Calculated properties

formula & space group & case & functional & result & measured \\
\hline
KAuCl₄ & P2₁/c, no. 14 & uniaxial strain ε = +2.4% along [010] & PET-OMAD-S (machine-learned potential) & volume 28.3 Å³ per atom & unstrained KAuCl4 (P21/c): volume 27.61 Å³/atom (diffraction) \\
Mn4Co2SiGe & P-4m2 & - & PBEsol+DMFT & largest lasting moment of a d shell in the paramagnet 2.828 μB; largest instantaneous moment of a d shell 3.139 μB & - \\
RhCo₂Ni & Pmm2, no. 25 & +0.75% equibiaxial strain in (001) & r2SCAN & magnetic moment 1.34 μB per atom & - \\
NbGe₂ & I4/mmm, no. 139 & -0.75% equibiaxial strain in (001) & vdW-DF2 & density of states within about 0.2 eV of the Fermi level 0.368 states/eV per atom; mean Fermi velocity 6.157 10⁵ m/s; energy relative to the unstrained cell 1.594 meV/atom; mean in-plane stress, positive in tension -1.811 GPa & - \\
Fe₂InSe₂ & I4/mmm, no. 139 & - & PET-OMat-S (machine-learned potential) & lowest optical phonon at the zone centre (negative if imaginary) 34.02 cm⁻¹ & - \\
MgK2SiTeSe3 & Cm & - & PBEsol & electron effective mass 0.48 electron masses & - \\
ordered KSn₂Se₀.₅S₃.₅ & P1, no. 1 & - & PBEsol & calculated smallest direct gap 1.727 eV & - \\
Mg₂CdSnSe₄ & Pmm2, no. 25 & - & r2SCAN & volume 23.0 Å³ per atom & - \\